compound & space group & case & functional & remark & result & experimental value \\
\hline
La2NiIr & Amm2 & (001) surface & RPA, on RPBE's structures & - & adsorption energy of CO in the random phase approximation -1.75 eV & - \\
Ruddlesden-Popper Sr$_{3}$Fe$_{2}$O$_{6}$ & - & (101) facet & DFT (r2SCAN) & - & specific surface energy 0.91 J m⁻² & - \\
Mg$_{15}$Sn$_{16}$GeP$_{32}$ & I-4, no. 82 & - & r2SCANh & - & magnetic moment 0.00 μB/atom & - \\
Ag$_{2}$Ga$_{2}$SeS$_{3}$ & C2, no. 5 & - & DFT (r2SCAN) & - & high-frequency dielectric constant ε$_{∞}$ (r2SCAN) 6.59 & - \\
TaGe & P2$_{1}$3, no. 198 & (210) facet & DFT (r2SCAN) & - & work function 4.57 eV & - \\
KNaS$_{2}$O$_{7}$ & P-1, no. 2 & - & DFT (r2SCAN) & - & ε$_{STH}$ − ε$_{VBM}$ 2.67 eV; energy gain upon hole self-trapping 1.144 eV & - \\
La$_{4}$NiSi$_{5}$O$_{18}$ & Pm, no. 6 & - & DFT (r2SCAN) & - & heat of formation -3.04 eV per atom & - \\
Mg6TiO8 & Fm-3m & - & a fit to the RPA's screening (on r2SCAN's bands) & - & range-separation parameter μ 1.44 Å⁻¹ & - \\
hcp Sc & - & - & r2SCAN+rVV10 & - & atomic volume 24.7 Å^3/atom & volume 24.81 Å³/atom (diffraction) \\
CsDy$_{5}$S$_{8}$ & C2/m, no. 12 & point defect $\mathrm{Dy_{Cs}}$ & the study of a defect (r2SCAN+rVV10, against HSE06's band edges, with one trapped carrier's self-interaction removed) & - & defect formation energy at mid-gap under the most favorable growth conditions 0.35 eV & - \\
ReSi & P4/nmm, no. 129 & - & RPA on RPBE's orbitals, for r2SCAN's lowest face & - & γ$_{RPA}$ 2.40 J m⁻² & - \\
Ti3MoGa2 & Cmmm & - & DFT (r2SCAN) & - & atomic volume 15.6 Å^3/atom & - \\
YCu$_{6}$In$_{6}$ & Immm, no. 71 & (001) facet & DFT (r2SCAN) & - & specific surface energy 1.05 J m⁻² & - \\
Au(SeO$_{3}$)Br & P-1, no. 2 & - & HSE06 with spin-orbit coupling & - & HSE06 band gap including spin-orbit coupling 2.17 eV; HSE06 spin splitting at the valence band maximum 0.000 meV; coefficient of the k-linear term in the valence-band-edge spin splitting calculated with HSE06 0.00 eV Å; relative weight of the Rashba component in the HSE06 valence-band-edge spin texture 0.00 %; HSE06 spin-splitting energy ΔE at the CBM 0.000 meV; linear spin-splitting coefficient at the conduction band minimum (HSE06) 0.00 eV Å & - \\
Rb$_{3}$InBi$_{2}$ & Ibam, no. 72 & - & r2SCAN+rVV10 & - & crystal density 4.88 g/cm^3; formation energy ΔE$_{cp}$ relative to the most competing phases -6 meV per atom; crystal binding energy relative to isolated atoms 2.19 eV per atom & - \\
Pr$_{4}$Te$_{3}$Se & R-3m, no. 166 & - & DFT (r2SCAN) & 4f moments left out & magnetic moment 0.00 μB/atom & - \\